Calculations on W2MoN3 in I4/mmm (at 2 GPa) with DFT-PBE yield an electronic density of states near the Fermi level (within about 0.2 eV) of 0.310 states/eV per atom.
Calculations on Ag3BS3 in R-3c with BLYP (remark: doubtful: it includes the strain energy of another functional's geometry) yield a formation energy of -0.20 eV atom⁻¹.
With DFT-PBE, we obtain for ordered EuS0.5Te0.5 in P4/mmm a lowest q = 0 optical phonon frequency ν_opt (minus sign if imaginary) of 44.62 cm^-1.
Calculations on AlGa5P6 in P3m1 (+4.5% shear strain between [0001] and [1-100]) with HSE06@PBE yield a computed minimum direct band gap of 2.436 eV.
Calculations on ordered ZnS0.5Se0.25Te0.25 in P3m1 (P3m1 order with 30% unlike pairs) with DFT-PBE yield a ρ of 4.750 g/cm^3, a nearest-neighbor distance averaged over all atoms of 2.420 Å, a unit cell dimension a of 4.030 Å and a c-axis lattice parameter of 26.46 Å.
With MACE-MPA-0+D3(BJ) (machine-learned potential), we obtain for GeTi2O6 in C222 a volume per atom of 18.9 Å^3/atom.
With EAM (force field), we obtain for Al2NiCo in P4/mmm (+2.4% biaxial strain in the (100) plane) a strain energy of 9.222 meV/atom and an average in-plane stress (tensile positive) of 5.429 GPa.
Calculations on In2CTe in R-3m (at 0.5 GPa) with DFT-PBE yield a unit cell dimension a of 3.684 Å, a c-axis lattice parameter of 21.22 Å, a ρ of 7.372 g/cm^3, a nearest-neighbor distance averaged over all atoms of 2.623 Å, a smallest first-neighbour distance of indium of 2.446 Å and a distance from indium to the furthest atom in its first coordination sphere of 2.446 Å.
Calculations on PdPtSi in F-43m (+3% uniaxial strain along [001]) with PET-MAD-S 1.6 (machine-learned potential) (remark: without LO-TO splitting) yield a top zone-centre optical mode of 312 cm^-1.
With DFT-PBE, we obtain for ordered AlTa0.5Nb0.5O4 in Cm (+2.4% biaxial strain in the (010) plane) a distance from oxygen to the furthest atom in its first coordination sphere of 2.262 Å and an ε_⊥ (normal to the (010) plane) of -1.553 %.
With PET-OMat-S (machine-learned potential), we obtain for CsCl-type rubidium chloride (-1% biaxial strain in the (110) plane) a strain energy of 0.602 meV/atom and an average in-plane stress (tensile positive) of -0.309 GPa.
Calculations on wurtzite tin carbide with PBE0@PBE yield a computed band gap of 2.15 eV.
With WC, we obtain for CoPtGeSi in Pmm2 a net magnetic moment μ of 0.06 Bohr magnetons per atom.
With DFT-PBEsol, we obtain for ordered Zr0.5Ti0.5H in Pmmm (+3% uniaxial strain along [010]) a unit cell dimension a of 3.021 Å, a unit cell dimension b of 3.192 Å, a c-axis lattice parameter of 4.684 Å, a ρ of 5.189 g/cm^3, a nearest-neighbor distance averaged over all atoms of 1.909 Å and a smallest first-neighbour distance of zirconium of 2.018 Å.
Calculations on Ti2S3Se in P3m1 (at 1 GPa) with DFT-PBE yield an electronic density of states near the Fermi level (within about 0.2 eV) of 0.235 states/eV per atom.
Calculations on a 2D sheet of AgBr (silver bromide) with GFN1-xTB (tight binding) yield a mean 2D Young's modulus of 13.80 N/m.
Calculations on Hf2TiCN2 in P-3m1 with PET-OMat-S (machine-learned potential) (remark: without LO-TO splitting) yield a top zone-centre optical mode of 619 cm^-1.
Calculations on AlIn3Sc2N6 in Amm2 with PET-MAD-S 1.6 (machine-learned potential) yield a lowest q = 0 optical phonon frequency ν_opt (minus sign if imaginary) of -223.6 cm^-1.
Calculations on NbWAl10 in P312 with MACE-MPA-0 (machine-learned potential) yield a G_VRH of 79.34 GPa, a Hill Young's modulus E_H of 200.8 GPa, a stiffness matrix element C11 of 237.9 GPa, a stiffness matrix element C12 of 92.30 GPa, a stiffness matrix element C13 of 85.61 GPa and a stiffness matrix element C33 of 286.5 GPa.
With r2SCAN+D3(BJ), we obtain for GaP (gallium phosphide) (on the lattice of AlP) a computed minimum direct band gap of 2.378 eV. In experiments on unstrained GaP (F-43m), the smallest direct gap is 2.76 eV (300 K).
With revPBE, we obtain for Pb2Ag5O6 in P-31m a computed band gap of 0.00 eV. When it is measured, the band gap is 0 eV (a metal, no gap).
With DFT-PBEsol, we obtain for Ni5Fe2 in R-3m an electronic density of states near the Fermi level (within about 0.2 eV) of 1.381 states/eV per atom, a spin polarization around the Fermi energy of -55.32 % and a maximum local spin moment of 2.358 Bohr magnetons.
Calculations on NiFeAg2O4 in C2/c with PBE+U yield a unit cell dimension a of 8.900 Å, a unit cell dimension b of 8.673 Å, a c-axis lattice parameter of 6.413 Å and an interaxial angle β in the conventional cell of 131.8 deg.
Calculations on a sheet of HfSnSe2Te2 with DFT (r2SCAN) (remark: doubtful) yield a WF of 5.61 eV.